{"formula": "pseudowollastonite-type barium germanate", "xc": "r2SCAN+rVV10", "average volume per atom [Å^3/atom]": 18.0}
{"formula": "Ca3SiBr3", "sg": "Pm-3m", "xc": "DFT (PBEsol)", "average volume per atom [Å^3/atom]": 29.1}
{"formula": "Tl4Ba3S5", "sg": "P-3m1", "xc": "r2SCAN+rVV10", "average volume per atom [Å^3/atom]": 31.1}
{"formula": "AuCrO2", "sg": "P63/mmc", "xc": "r2SCAN+U+rVV10", "average volume per atom [Å^3/atom]": 11.9}
{"formula": "AgSnF3", "sg": "R3c", "xc": "r2SCAN+rVV10", "average volume per atom [Å^3/atom]": 15.1}
{"formula": "AlGeTe", "sg": "R-3m", "xc": "r2SCAN+rVV10", "average volume per atom [Å^3/atom]": 28.1}
{"formula": "In2SbO5", "sg": "Cmcm", "xc": "DFT (r2SCAN)", "average volume per atom [Å^3/atom]": 14.6}
{"formula": "ThMn2SiAs4", "sg": "I-42m", "xc": "DFT (r2SCAN)", "average volume per atom [Å^3/atom]": 21.9}
{"formula": "Ag3PS4", "sg": "Cm", "experiment": "Ag3PS4 (Pmn21): volume = 21.32 Å³/atom (diffraction)", "xc": "DFT (r2SCAN)", "average volume per atom [Å^3/atom]": 21.5}
{"formula": "Ta3O7F", "sg": "Cmm2", "xc": "r2SCAN+rVV10", "average volume per atom [Å^3/atom]": 12.0}
{"formula": "MgBeF4", "sg": "I-4", "xc": "DFT (r2SCAN)", "average volume per atom [Å^3/atom]": 19.3}
{"formula": "Li4BaZn", "sg": "Cmcm", "xc": "DFT (r2SCAN)", "average volume per atom [Å^3/atom]": 26.0}